Calculated properties

Fe2MnSi in Fm-3m by r²SCAN → volume 10.8 Å^3/atom; vs measured: volume 10.92 Å³/atom (diffraction)
perovskite RbMnF3 in Pm-3m by r²SCAN+rVV10 (remark: in its own antiferromagnetic order) → magnetization M 0.00 μ_B/atom
Pt$_5$Se$_4$ in P2$_1$/c by DFT-LDA → unit-cell parameter a 6.530 Å, b-axis length 4.594 Å, lattice constant c 11.019 Å, ∠(a, c) 101.38 degrees; vs measured: a = 6.577, b = 4.61, c = 11.122 Å (X-ray diffraction, on the paper's own axes)
Ba$_3$Gd$_2$P$_4$S$_{16}$ in Pbcn by GGA-PBE → spin magnetic moment μ$_S$ on the gadolinium atom 6.90 Bohr magnetons
alpha-Ti$_3$SiC$_2$ by B3LYP → isotropic shear modulus 140 GPa, polycrystalline Young's modulus E 337 GPa, ν$_{iso}$ 0.200, elastic stiffness constant C$_{11}$ 372 GPa, elastic stiffness constant C$_{12}$ 95.0 GPa, elastic stiffness constant C$_{13}$ 98.7 GPa; vs measured: shear modulus 133 GPa, Young's modulus 320 GPa, Poisson's ratio 0.2
perovskite KNiF3 in Pm-3m by revPBE → computed E$_{gap}$ 1.58 eV; vs measured: band gap 6.2 eV (cubic perovskite, approximate value)
TiCl$_4$ in P2$_1$/c by r²SCAN → computed E$_{gap}$ 3.72 eV
CsCl-type TlBr in Pm$\bar{3}$m by BLYP → elastic stiffness constant C$_{33}$ 31.0 GPa, elastic stiffness constant C$_{44}$ 1.5 GPa, elastic stiffness constant C$_{66}$ 1.5 GPa; vs measured: C44 7.5 GPa (CsCl type)